Computed values

Formula, Symmetry, experiment, Method, Average volume per atom [Å³/atom]
AuGaSSe, I212121, -, DFT (PBE), 23.8
anatase TiO2, I41/amd, volume 11.17 Å³/atom (diffraction), GFN1-xTB (tight binding), 10.2